Calculated properties

Compound	Symmetry	Case	measured	Method	Remark	Result
Hf4N3	I4/mmm	-1% biaxial strain in the (001) plane	-	SevenNet-l3i5 (machine-learned potential)	-	volume 13 Å³/atom
GeTiO3	Amm2, orthorhombic	-	-	GW (G0W0@PBE)	-	theoretical band gap 3.9 eV
Ga4P3As	P-4m2	-	-	GFN1-xTB (tight binding)	without LO-TO splitting	highest zone-center phonon 336 cm-1
GeBiSbTe4	R3m, rhombohedral	-	-	rVV10	-	volume 33 Å³/atom
HfTe2	P-3m1, trigonal	-	-	r²SCAN+rVV10	-	volume 31 Å³/atom
wurtzite CdSe	P63mc	-	C44 13.17 GPa (hexagonal, single crystal, constant electric field), Poisson's ratio 0.37, longitudinal speed of sound 3.86 km/s (300 K), transverse speed of sound 1540 m/s (hexagonal, class 6mm, piezoelectrically stiffened shear mode v4D), Debye temperature 181 K	SevenNet-0 (machine-learned potential)	-	elastic constant C44 11.06 GPa; Poisson's ratio (Hill average) 0.373; longitudinal speed of sound in a polycrystal 3.388 km/s; transverse speed of sound in a polycrystal 1.526 km/s; elastic Debye temperature 164.9 K
Hf3P2S3	P-62m, hexagonal	-	-	PBEsol	doubtful: it includes the strain energy of another functional's geometry	formation energy -1.2 eV/atom
ordered Zr0.5Hf0.5O2	P21, monoclinic	on the lattice of ZrTiO4	-	PBE	-	theoretical smallest direct gap 4.432 eV
CuAuCs6O2	P-6m2, hexagonal	-0.5% biaxial strain in the (0001) plane	-	PBEsol	doubtful	mean in-plane stress, positive in tension -0.114 GPa
HfO2	Pca21, orthorhombic	at 7.5 GPa	-	r²SCAN	-	longest distance from O to its first shell of neighbours 2.193 Å; change in volume -2.996 %
AlMn2Nb	Fm-3m, cubic	-	-	PW91	-	magnetic moment 0.5 μB/atom
ZrTiO4	Cm	+3% biaxial strain in the (001) plane, other dimensions held	unstrained ZrTiO4 (alloy, Pbcn): band gap 3.65 eV (diffuse reflectance at room temperature)	revTPSS	-	theoretical band gap 2.2 eV